1. InHBr in Immm: r2SCAN (remark: doubtful: it relaxed to a cell whose proportions differ from the given one's by over 8%) volume 31 A^3/atom
2. iron indium boride Fe2InB2 in Cmmm: PBEsol (remark: not the ground state) volume 10 A^3/atom
3. Y-V-Ga compound YV2Ga2 in I4/mmm, at 10 GPa: PET-OMat-S (machine-learned potential) volume 16 A^3/atom
4. Ga3Al2Bi3Sb2 in C2: PBEsol volume 31 A^3/atom
5. Mg-Pd compound Mg5Pd in P4/mmm: r2SCAN volume 20 A^3/atom
6. palmierite-type Sr3V2O8, -1.5% biaxial strain in the (10-10) plane: r2SCAN volume 14 A^3/atom; vs expt.: unstrained Sr3V2O8 (R-3m): volume = 14.10 Å³/atom (diffraction)
7. MgSiO3 post-perovskite in Cmcm, -1% uniaxial strain along [010]: r2SCAN+D4 volume 8 A^3/atom; vs expt.: unstrained MgSiO3 (Pbca): volume = 10.43 Å³/atom (diffraction)
8. AuPd2Sn2Sb in R-3m: PBEsol volume 21 A^3/atom
9. Sr3Al2As4 in C2/c, at 1.5 GPa: MACE-MPA-0 (machine-learned potential) volume 26 A^3/atom
10. Hg4SSeTe2 in R3m: PET-OMat-S (machine-learned potential) volume 33 A^3/atom
11. Sc3AsS2Se4 in Cm, +1.5% uniaxial strain along [010]: r2SCAN+D3(BJ) volume 23 A^3/atom
12. Ag-Cu-Al compound AgCu2Al in I-4m2: LDA volume 13 A^3/atom
13. AgCuCdSiTe4 in I-4: HSE06 volume 30 A^3/atom
14. hafnium tungsten zirconium carbide HfWZr2C4 in Pmmm: HSE06 volume 12 A^3/atom
15. Ba4H4At3Cl in I4mm: SCAN+rVV10 volume 29 A^3/atom
16. Zr-V-Ga compound ZrVGa in P4/nmm: r2SCAN volume 17 A^3/atom
17. lutetium tantalum oxide LuTaO4 in I-4m2: PBEsol volume 14 A^3/atom; vs expt.: LuTaO4 (P2/c): volume = 11.92 Å³/atom (diffraction)
18. BaSr2MgSi2O8 in P-3m1: HSE06 volume 13 A^3/atom
19. W-Hg compound W8Hg in I4/mmm: LDA volume 16 A^3/atom
20. Pd-Ni-Ag-Sn compound PdNi2AgSn2 in Cmmm: rMS-RPBEl volume 18 A^3/atom
21. yttrium niobium nitride YNbN2 in R-3m: r2SCAN+SOC volume 12 A^3/atom
22. yttrium gallium nitride Y4GaN5 in Immm: AM05 volume 13 A^3/atom
23. L12 PdCu3 in Pm-3m, at 4.5 GPa: LDA volume 12 A^3/atom; vs expt.: PdCu3 (Pm-3m) at ambient pressure: volume = 12.56 Å³/atom (diffraction)
24. barium magnesium oxide BaMgO2 in P3121: PBEsol volume 17 A^3/atom